{"compound": "NbW2Mo2", "space_group": "Fmm2", "method": "DFT (PBEsol)", "calculated band gap [eV]": 0.00}
{"compound": "Cd3Te3O10", "space_group": "P21", "method": "DFT (PBE)", "mean electron effective mass [electron masses]": 1.34}
{"compound": "CaMnFeP2", "space_group": "I-4m2", "system": "(001) in-plane biaxial strain of +1%", "method": "DFT (PBE)", "calculated band gap [eV]": 0.00}
{"compound": "InGaN2", "space_group": "P3m1", "method": "DFT (PBE)", "remark": "without LO-TO splitting", "highest zone-center phonon frequency [cm⁻¹]": 619}
{"compound": "Ni6SbS2", "space_group": "I4mm", "method": "MACE-MPA-0 (machine-learned potential)", "elastic constant C44 [GPa]": 44.40}
{"compound": "cubic InAs", "space_group": "F-43m", "system": "(001) in-plane biaxial strain of -3%", "method": "revPBE+D3(BJ)", "remark": "doubtful: the smearing may have much effect on the result; without LO-TO splitting", "highest zone-center phonon frequency [cm⁻¹]": 227, "experiment": "unstrained InAs (zincblende, F-43m): highest zone-centre phonon = 217.4 cm⁻¹ (300 K, polarized micro-Raman)"}
{"compound": "TaCoW2", "space_group": "F-43m", "method": "DFT (PBEsol)", "remark": "not the ground state", "elastic Debye temperature [K]": 324.3}
{"compound": "LaYCr2O6", "space_group": "P4/mmm", "method": "DFT-LDA", "remark": "not the ground state; doubtful: it includes the strain energy of another functional's geometry", "formation energy [eV per atom]": -2.92}
{"compound": "Pb2SSe", "space_group": "R-3m", "method": "SevenNet-0 (machine-learned potential)", "elastic constant C44 [GPa]": 33.54, "Poisson's ratio (Hill average)": 0.300, "longitudinal speed of sound in a polycrystal [km/s]": 3.107, "transverse speed of sound in a polycrystal [km/s]": 1.660, "elastic Debye temperature [K]": 180.6}
{"compound": "Mo6PtAl", "space_group": "Pm-3", "system": "ε_[001] = -2%, uniaxial", "method": "EAM (force field)", "energy relative to the unstrained cell [meV/atom]": 6.924, "uniaxial stress, positive in tension [GPa]": -6.881}
{"compound": "WMoGeSi3", "space_group": "Amm2", "system": "ε_[010] = -1.5%, uniaxial", "method": "optB88-vdW", "calculated band gap [eV]": 0.00}
{"compound": "Co3Ir", "space_group": "Pmm2", "method": "LAK", "remark": "doubtful: it includes the strain energy of another functional's geometry", "formation energy [eV per atom]": -0.04}